First-principles data

Task: estimate the rev-vdW-DF2 result for FePtSe in P-3m1.
Answer: volume per atom 17.4 Å³ per atom

Q: What does DFT (PBEsol) give for Ga3La2Ni4Zn in P-4m2 (uniaxially strained by +2.4% along [110])?
A: The near-Fermi-level density of states (DOS, window half-width ≈ 0.2 eV) is 0.772 states/eV per atom and the stress along the uniaxial loading direction (positive for tension) is 0.170 GPa.

Q: What does DFT-LDA give for Al2Ga3PSb4 in R3m (remark: doubtful: it includes the strain energy of another functional's geometry)?
A: The formation enthalpy is -0.14 eV per atom.

Q: What does revPBE0 give for In3Al2Sb3As2 in Cm (+2% biaxial strain in the (001) plane)?
A: The computed E_g^dir is 1.319 eV.

Q: What does rev-vdW-DF2 give for cyclohexaselenium (selenium) (at 3 GPa)?
A: The volume per atom is 23.1 Å³ per atom.
Measurements on Se (R-3) at ambient pressure find a volume of 27.51 Å³/atom (diffraction).

Q: What does MS0 give for Se8VW3 in P-6m2 ((10-10) plane strained biaxially by -1.6%)?
A: The total magnetic moment per atom is 0.08 μB/atom.

Task: estimate the DFT (PBEsol) result for Au2FeIn in Pmmm (remark: doubtful).
Answer: magnetocrystalline anisotropy energy E_MCA (positive favors an easy axis) 0.217 meV per atom

Task: estimate the vdW-DF2 result for Co2PdSc4Zn in R-3m (without spin polarization) (remark: doubtful: it includes the strain energy of another functional's geometry).
Answer: E − E(FM start) -0.17 meV per Co atom

Task: estimate the r2SCAN meta-GGA result for LaIr2 in Fd-3m.
Answer: volume per atom 19.1 Å³ per atom
In the lab, it shows a volume of 18.92 Å³/atom (diffraction).

Task: estimate the PET-OMat-S+D3(BJ) (machine-learned potential) result for La2SnCl2 in R-3m.
Answer: compression modulus 24 GPa

Task: estimate the TASK result for TiSe3 (titanium triselenide) in Cmcm ((010) plane strained biaxially by -2.4%).
Answer: near-Fermi-level density of states (DOS, window half-width ≈ 0.2 eV) 0.092 states/eV per atom

Task: estimate the r2SCAN meta-GGA result for Al2BaO6Pb in R-3.
Answer: volume per atom 14.9 Å³ per atom

Q: What does r2SCAN+rVV10 give for HfMoVS6 in P312?
A: The total magnetic moment per atom is 0.33 μB/atom.

Q: What does DFT-LDA give for InS in Fm-3m (at 1.5 GPa)?
A: The volume per atom is 20.8 Å³ per atom.
As measured, InS (Pnnm) at ambient pressure has a volume of 23.29 Å³/atom (diffraction).

Task: estimate the MACE-MPA-0 (machine-learned potential) result for Nb4Ni9Ti2 in C2/m.
Answer: compression modulus 168 GPa

Q: What does MS0 give for Ca2AuO2Cl in R-3m (+1% biaxial strain in the (0001) plane) (remark: doubtful)?
A: The orientationally averaged effective hole mass (harmonic average) is 7.427 mₑ.

Q: What does BEEF-vdW give for Al4Co2RhRu in I4/mmm?
A: The formation enthalpy is -0.75 eV per atom.

Task: estimate the PET-OMat-S (machine-learned potential) result for AlGaPd2Zn4 in P-6m2.
Answer: elastic constant C44 27.01 GPa, Voigt-Reuss-Hill Poisson ratio ν_VRH 0.328, polycrystalline P-wave velocity 4.574 km s⁻¹, aggregate shear-wave velocity V_S 2.315 km s⁻¹ and Debye temperature derived from elastic moduli 306.9 K

Q: What does r2SCAN meta-GGA give for Cu3Mg2Ni in R-3m?
A: The near-Fermi-level density of states (DOS, window half-width ≈ 0.2 eV) is 0.337 states/eV per atom.

Q: What does DFT (PBEsol) give for Al5As4Sb in Imm2 ((001) plane strained biaxially by +3.6%)?
A: The strain energy is 17.96 meV per atom and the half-trace of the in-plane stress tensor (compression negative) is 3.215 GPa.

Q: What does MS2 give for Ge3Sn8C in P3m1 (+3% biaxial strain in the (0001) plane, other dimensions held)?
A: The near-Fermi-level density of states (DOS, window half-width ≈ 0.4 eV) is 0.173 states/eV per atom.

Task: estimate the DFT (PBEsol) result for Ag3Se4V in Imm2.
Answer: unit cell dimension a 7.579 Å, lattice parameter b 8.745 Å, c-axis lattice parameter 11.73 Å, mass per unit volume 5.897 g cm⁻³ and average nearest-neighbor distance ⟨d_NN⟩ 2.447 Å

Q: What does HSE06 hybrid DFT give for LaSc2Si4 in Immm?
A: The near-Fermi-level density of states (DOS, window half-width ≈ 0.2 eV) is 0.306 states/eV per atom.

Task: estimate the LDA (VWN) result for MnS2 (manganese disulfide) in Fd-3m (with the lattice vectors of TiS2).
Answer: near-Fermi-level density of states (DOS, window half-width ≈ 0.4 eV) 0.366 states/eV per atom, spin polarisation of the electronic states near the Fermi level -18.78 % and maximum site-projected spin moment 2.847 μ_B
In the lab, unstrained MnS2 (Pa-3) shows an ordered moment of 5 μB (for Mn, 4.2 K).

Q: What does HSE06 hybrid DFT give for Cs2AlGaC4O12 in P-1 (+1% uniaxial strain along [100])?
A: The computed energy band gap is 6.13 eV.

Task: estimate the HSE06 hybrid DFT result for CeCuPb in P63/mmc.
Answer: computed energy band gap 0.00 eV

Q: What does r2SCAN meta-GGA give for PbHg2S2Se in Cmc21?
A: The volume per atom is 29.8 Å³ per atom.

Q: What does HSE06+BSE give for C10H24As2O4 in C2/m?
A: The binding energy of the first direct exciton is 2.564 eV.

Task: estimate the DFT (PBEsol) result for Ge2NbTaZr2 in Immm (remark: doubtful: the average over energy may be far from the value at the Fermi level itself, and can even change the other way).
Answer: near-Fermi-level density of states (DOS, window half-width ≈ 0.2 eV) 0.471 states/eV per atom

Q: What does r2SCAN meta-GGA give for BiSSeSr in R3m?
A: The formation enthalpy is -1.13 eV per atom.

Task: estimate the PBEsol+D3(BJ) result for antifluorite magnesium silicide (uniaxially strained by +1.6% along [111]) (remark: without LO-TO splitting).
Answer: highest Γ-point phonon frequency 302 cm-1
Experimentally, unstrained Mg2Si (Fm-3m) has a highest zone-centre phonon of 266.9 cm⁻¹ (300 K, infrared-active TO mode).

Task: estimate the r2SCAN meta-GGA result for ZrRuCoGe in P42/mmc.
Answer: near-Fermi-level density of states (DOS, window half-width ≈ 0.4 eV) 0.239 states/eV per atom, spin polarisation of the electronic states near the Fermi level 86.01 %, maximum site-projected spin moment 1.219 μ_B and E − E(F-43m ordering) -19.03 meV per atom